Computed values

* Na2LiSbSe4 (I-4), on the lattice of Na2LiPSe4: hybrid DFT (HSE06) average nearest-neighbor distance ⟨d$_{NN}$⟩ 2.611 Å, average distance from the Sb site to its 4 nearest neighbors 2.463 Å
* orthorhombic Sn$_2$Ge$_3$Se$_5$ (#71), -1.5% (001) biaxial strain: DFT (PBEsol) calculated E$_{gap}$ 0.0 eV; vs expt.: Sn0.40Ge0.60Se (Pnma): band gap = 1.05 eV (nanostructure, diffuse reflectance)
* tetragonal Sc$_4$BiS$_3$ (#139), under uniaxial strain of +2% in the [110] direction: DFT (r2SCAN) a-axis length 5.510 Å, lattice parameter c 10.82 Å, mass density 4.903 g/cm³, average nearest-neighbor distance ⟨d$_{NN}$⟩ 2.638 Å, d$_{min}$(Bi–first shell) 2.755 Å, longest Bi bond length in the first coordination shell 2.904 Å
* orthorhombic RaAg$_2$SiS$_4$ (#23): DFT (r2SCAN) mass density 5.144 g/cm³, average nearest-neighbor distance ⟨d$_{NN}$⟩ 2.370 Å, a-axis length 6.626 Å, cell length b 7.101 Å, lattice parameter c 8.208 Å, average distance from the S site to its 2 nearest neighbors 2.303 Å
* γ′-tetracobalt nitride, +2.25% (001) biaxial strain, out-of-plane dimension fixed: PBEsol+SOC net magnetization 1.3 μ_B/atom
* cubic PaRu$_2$In (#225), -0.8% (001) biaxial strain: PET-MAD-S 1.6 (machine-learned potential) minimum optical phonon frequency ω$_{min}$ at the Γ point (imaginary modes negative) 104.6 1/cm
* tetragonal Pd$_9$Ni$_2$Te (#123): DFT (PBEsol) net magnetization 0.2 μ_B/atom
* tetragonal CrRh$_4$ (#87), -3% (001) biaxial strain: PBEsol+DMFT maximum PM-phase persistent d-shell moment 1.549 μB, maximum short-time (τ = 0) d-shell moment 2.593 μB, quasiparticle mass renormalization 1.906
* tetragonal MnRu$_4$Pb$_3$ (#139): DFT (PBEsol) K$_0$ 176 GPa
* tetragonal Ni$_3$Pd (#139), non-spin-polarized: hybrid DFT (HSE06) atomic volume 12 Å^3/atom
* orthorhombic RuNi$_3$Ge$_2$Si$_2$ (#38): rMS-RPBEl DOS within ~0.2 eV of E$_F$ 0.192 states/eV per atom
* orthorhombic AgCNS (#58), under uniaxial strain of +2% in the [001] direction, other dimensions fixed: GW (G0W0@r²SCAN) calculated E$_{gap}$ 3.9 eV; vs expt.: AgCNS (C2/c): band gap = 3.4 eV (powder, nanostructure, diffuse reflectance)
* triclinic C$_8$H$_8$OS$_2$ (#2), +1% (001) biaxial strain: rVV10 atomic volume 10 Å^3/atom; vs expt.: unstrained C8H8OS2 (P-1): volume = 10.56 Å³/atom (123 K, diffraction)
* monoclinic Cu$_2$Sn$_2$Te$_3$ (#14): PET-OMAD-S (machine-learned potential) atomic volume 24 Å^3/atom
* cubic Ta$_3$Sn (#223), under uniaxial strain of +2% in the [111] direction: DFT (PBEsol) DOS within ~0.2 eV of E$_F$ 1.101 states/eV per atom, strain energy E$_s$ 1.713 meV/atom, longitudinal stress in uniaxial tension (+) or compression (−) 1.104 GPa
* trigonal Ge$_2$PbS$_3$ (#164): DFT (PBEsol) atomic volume 21 Å^3/atom
* monoclinic Ti$_4$Ru$_6$Bi$_2$SbAs (#8): PET-MAD-S 1.6 (machine-learned potential) atomic volume 17 Å^3/atom
* tetragonal Zr$_6$MnNi (#139): optPBE-vdW DOS within ~0.2 eV of E$_F$ 1.217 states/eV per atom
* monoclinic PdSeBr (#12): TPSSh calculated min. direct gap 1.719 eV
* tetragonal MgMnSi (#129), under uniaxial strain of +2.4% in the [001] direction, other dimensions fixed: DFT (PBEsol) DOS within ~0.2 eV of E$_F$ 0.518 states/eV per atom, spin polarization P close to the Fermi level -6.30 %, largest atomic spin magnetic moment 1.879 μB, magnetocrystalline anisotropy energy (positive for an easy axis) 0.082 meV/atom, E$_{MCA}$/V (easy axis positive) 0.845 MJ/m³, orbital part of the moment on the most strongly magnetic element 0.024 μB
* cubic yttrium hexaboride (YB$_6$) (#221): LAK atomic volume 10 Å^3/atom
* orthorhombic C$_7$H$_{13}$Cl$_2$N (#19): HSE06+D3(BJ) (remark: without LO-TO splitting) highest-frequency Γ mode without LO–TO splitting 3168 1/cm
* tetragonal yttrium orthovanadate (YVO$_4$) (#141): DFT (r2SCAN) average electron effective mass 1.19 m_0
* tetragonal Ca$_6$Mg$_2$CN (#123): DFT (r2SCAN) DOS within ~0.2 eV of E$_F$ 0.824 states/eV per atom